Computed values

Crystal	Symmetry	System	Functional	Remark	Result	experiment
(100)-oriented IrCoGeSi surface	No. 4	4.6 Å slab	GGA-PBEsol	-	work function 4.67 eV	-
Sn5Si3Ge2	R3m	-	PET-OMat-S (machine-learned potential)	-	elastic constant C44 23.76 GPa; highest zone-centre vibration of the computed cell 350.2 cm⁻¹; energy of mixing from SnGe and SnSi in the R3m structure 7.367 meV/atom	-
MgPbO2	P4mm	-	r2SCAN+rVV10	-	volume 17.4 Å³/atom	-
LaGd3O6	No. 6	substitutional nitrogen on the oxygen site (site 1 of 6), 1/18 substitution	GGA-PBE	-	net spin moment of the cell 64 μB; largest spin moment on one atom 6.790 μB	-
FeNiB2	No. 12	-	r²SCAN	-	density of states within about 0.4 eV of the Fermi level 0.396 states/eV per atom; spin polarisation near the Fermi level -11.09 %; largest spin moment on one atom 1.227 μB	-
MgCdZn2O4	No. 38	-	GGA-PBEsol	-	density 5.142 g/cm³; mean distance to the nearest neighbour 1.985 Å; lattice constant a 3.313 Å; lattice constant b 7.836 Å; lattice constant c 8.247 Å; mean distance from Mg to its 4 nearest neighbours 1.999 Å	-
(11-20)-oriented RuCo3Ni2 surface	No. 156	6.3 Å slab	GGA-PBEsol	-	net moment 1.12 μB/atom	-
(010)-oriented CuAl7 surface	No. 65	5.8 Å slab	MACE-MPA-0 (machine-learned potential)	-	surface energy 0.84 J/m2	-
(100)-oriented Mg3Zn2O5 surface	No. 12	4.3 Å slab	GGA-PBE	-	ionization energy 3.84 eV	-
(110)-oriented face-centered cubic Au surface	-	17.3 Å slab	PBEsol+D3(BJ)	-	theoretical band gap 0.00 eV	bulk Au (Fm-3m): band gap = 0 eV (a metal, no gap)
Cd5S2SeTe2	Cm	I substituting for S (site 2 of 2), 1 in 6	r²SCAN	-	substitution energy 1.02 eV	-
TaNbP2	Imm2	Si substituting for P (site 3 of 6), 16.7% Si	GGA-PBE	-	lattice constant a 3.370 Å; lattice constant b 3.336 Å; lattice constant c 34.38 Å; mean distance from the doped site to its 6 nearest neighbours 2.586 Å; change in volume per atom 1.069 %	-
Ti3TlN	No. 221	neutral vacancy on the thallium sublattice, 35-atom cell, chemical potentials of the pure elements	r²SCAN	doubtful: it includes the strain energy of another functional's geometry	defect formation energy 2.29 eV	-
NbMoS4	No. 12	2D sheet, thickness 1 layer	PBE+D3(BJ)	-	density of states within about 0.2 eV of the Fermi level 0.490 states/eV per atom	-
Al2In2GaP5	No. 6	-	GGA-PBE	-	density 3.679 g/cm³; mean distance to the nearest neighbour 2.423 Å; lattice constant a 6.959 Å; lattice constant b 4.017 Å; lattice constant c 16.58 Å; β of the conventional cell 98.10 °	-
(10-10)-oriented WZ InP surface	-	10.9 Å slab	GGA-PBE	-	mean distance to the nearest neighbour 2.533 Å; distance between the film's outermost nuclei 9.037 Å; shortest distance between two atoms 2.470 Å	-
(100)-oriented Cs3BrI2 surface	No. 65	12.6 Å slab	GGA-PBEsol	-	electron affinity 1.45 eV	-
Au3In	No. 59	-	GGA-PBEsol	-	volume 17.8 Å³/atom	volume = 17.98 Å³/atom (diffraction)
NbMoSSe3	No. 156	substitutional iodine on the selenium site (site 1 of 3), 1/12 substitution	PBE+D3(BJ)	-	substitution energy 0.46 eV	-
(11-20)-oriented Pb3S2Se surface	No. 164	8.4 Å slab	rev-vdW-DF2	-	electron affinity 3.43 eV	-
NiAg2Cu2Al5	Cm	(010) surface, 6.1 Å film	GGA-PBEsol	-	mean distance to the nearest neighbour 2.497 Å; distance between the film's outermost nuclei 4.389 Å; shortest distance between two atoms 2.400 Å	-
HfTiS2Se2	No. 8	2D sheet, thickness 1 layer	GGA-PBE	-	ionization energy 5.47 eV	-
FeCo2Ni2Pd3	No. 6	-	vdW-DF-cx	-	density of states within about 0.4 eV of the Fermi level 1.122 states/eV per atom; spin polarisation near the Fermi level -61.11 %; largest spin moment on one atom 2.927 μB	-
Hf3ZrO8	Immm	(010) surface, 10.3 Å film	HSE06@PBE	-	electron affinity 3.66 eV	-
AlIn3Ga2Se6	-	sheet	GGA-PBE	-	mean distance to the nearest neighbour 2.520 Å; height between the outermost atoms 5.129 Å; lattice constant a 6.809 Å; mean distance from Ga to its 4 nearest neighbours 2.536 Å; mean distance from In to its 4 nearest neighbours 2.681 Å	-
(110)-oriented rock-salt SnSe surface	No. 225	8.4 Å slab	CHGNet 0.3.0 (machine-learned potential)	-	surface energy 0.12 J/m2	-
hexagonal antiperovskite Ba3NSb	P63/mmc	(11-20) surface, 15.2 Å film	HSE	-	theoretical band gap 0.60 eV	-
Au4Al5Ga3	P-43m	neutral Ga vacancy, 24-atom cell, from the pure elements	SevenNet-0 (machine-learned potential)	-	defect formation energy 0.72 eV	-
MgZn3O4	P3m1	(11-20) surface, 6.6 Å film	HSE06@PBE	-	theoretical band gap 3.48 eV	Mg0.25Zn0.75O (alloy, wurtzite, P63mc): band gap = 3.8 eV (film, 300 K, optical absorption)
InGaZnO4	No. 74	neutral zinc on the indium site, 28-atom cell, chemical potentials of the pure elements	PBE+D3	doubtful: it includes the strain energy of another functional's geometry	defect formation energy 1.43 eV	-
Cd2InGa3O8	No. 166	neutral native indium interstitial, 28 atoms per supercell	GGA-PBE	-	largest shift of a host atom 1.846 Å	-
(110)-oriented Ta surface	No. 229	7.0 Å slab	GGA-PBEsol	-	work function 4.89 eV	work function = 4.8 eV (single crystal, (110) face, linear temperature fit extrapolated to 0 K, thermionic emission)